First-principles data

[DFT (r2SCAN)] tetragonal Mg2Co2H (P4/mmm, #123): shear modulus = 63 GPa, Young's modulus = 152 GPa
[DFT (r2SCAN)] monoclinic FeNiSbAs (P21/m, #11): density = 8.05 g/cm³, energy above competing phases = 61 meV/atom, cohesive energy = 3.81 eV/atom, states at Fermi level = 0.47 per eV per atom
[DFT (r2SCAN)] trigonal RaRhCuH6 (P312, #149): volume = 12.0 Å³/atom
[DFT (r2SCAN)] orthorhombic La2O3(111) surface (Pnma, #62): surface energy = 0.82 J/m2
[r2SCAN+U+rVV10] orthorhombic PdTiO2 (Pmma, #51): volume = 12.4 Å³/atom
[DFT (r2SCAN)] hexagonal Fe3Sn(0001) surface: work function = 4.53 eV
[DFT (r2SCAN)] trigonal Zr9CoPd9Pb8Bi(0001) surface (P31m, #157): surface energy = 1.31 J/m2
[hybrid DFT (HSE06)] AlF3 (P41212): computed band gap = 8.66 eV; vs lab value: AlF3 (R-3c): band gap 11.0 eV (approximate value)
[DFT (r2SCAN)] monoclinic CsAgI2 (C2/c, #15): volume = 44.6 Å³/atom
[PBEsol+DMFT at 600 K with a fixed double counting, paramagnetic] monoclinic CoRuSi2 (P21, #4), double counting: fixed, bands: pbesol, kelvin: 600: paramagnet's gap by DMFT = 0.0 eV, mass enhancement by DMFT = 1.47, electronic heat capacity coefficient γ by DMFT, per formula unit = 10.1 mJ/(mol K²), paramagnet's largest lasting local moment along one axis by DMFT = 0.35 μB, largest instantaneous local moment along one axis by DMFT = 1.40 μB
[DFT (r2SCAN)] orthorhombic YThCo3 (Immm, #71): shear modulus = 22 GPa, Young's modulus = 62 GPa
[hybrid DFT (HSE06)] triclinic Li3Fe2(P2O7)2 (P1, #1): largest atomic moment = 4.09 μB, magnetisation = 0.04 T, lead of parallel spins over the best other order = -6 meV per magnetic atom
[DFT (r2SCAN)] hexagonal Cr3GeTe3 (P63/m, #176): bulk modulus = 42 GPa
[r2SCAN+U+rVV10] calcite-type FeBO3 (R-3c, #167): volume = 8.9 Å³/atom; vs lab value: volume 8.95 Å³/atom (diffraction)
[r2SCAN+U] MoBO3 (R-3c), (10-14) surface: ionization energy = 5.61 eV
[DFT (r2SCAN)] triclinic CaMnHf2Se6 (P-1, #2): computed least direct gap = 0.62 eV
[DFT (PBEsol)] tetragonal Nb2NiPd9 (I4/mmm, #139): net magnetic moment = 0.00 μB/atom
[DFT (r2SCAN)] orthorhombic Mn2Pd2B (Cmmm, #65): volume = 13.9 Å³/atom
[DFT (r2SCAN)] cubic TiMo(110) surface (Pm-3m, #221): surface energy = 2.22 J/m2
[r2SCAN+U] Li11Cr3Ti4O18 (C2/m): computed least direct gap = 2.42 eV
[DFT (r2SCAN)] trigonal Co3WN5 (P3m1, #156): formation energy = -0.07 eV/atom
[DFT (r2SCAN)] BaSnRuO5 (P-6m2) (remark: the magnetic order is undecided): net magnetic moment = 0.12 μB/atom
[r2SCAN+U] hexagonal InVO3 (P63mc, #186) (remark: the magnetic order is undecided): net magnetic moment = 0.40 μB/atom
[hybrid DFT (HSE06)] triclinic Cu2RuO5 (P1, #1): formation energy = -0.61 eV/atom
[r2SCAN+rVV10] monoclinic B2SeS2 (P21/c, #14): formation energy = -0.37 eV/atom
[DFT (r2SCAN)] monoclinic Fe9Al13Ge2 (C2/m, #12): largest atomic moment = 1.13 μB, magnetisation = 0.00 T, size of the spin polarisation at Fermi level = 0.00 %
[DFT (r2SCAN)] rhombohedral FeInO3 (R3m, #160): density = 6.18 g/cm³, energy above competing phases = 24 meV/atom, cohesive energy = 4.86 eV/atom
[DFT (r2SCAN)] W2Al4Si (P2/m): formation energy = -0.20 eV/atom
[DFT (r2SCAN)] orthorhombic VPO5 (Pmmn, #59), no spin: volume = 13.6 Å³/atom; vs lab value: VPO5 (Pnma): volume 11.87 Å³/atom (diffraction)
[DFT (r2SCAN)] monoclinic Li4Cd2InVS8 (P2, #3): density = 3.13 g/cm³, energy above competing phases = 26 meV/atom, cohesive energy = 3.53 eV/atom
[G₀W₀@HSE06 with spin-orbit coupling] monoclinic Na2Mg3Pb2 (C2/m, #12): inversion energy by G0W0 (negative if inverted) = -0.48 eV, margin of the class by G0W0 = 0.48 eV, lasting inversion energy by G0W0 = -0.48 eV
[DFT (r2SCAN)] CsNiO2 (C2/c): density = 4.60 g/cm³, energy above competing phases = 138 meV/atom, cohesive energy = 3.94 eV/atom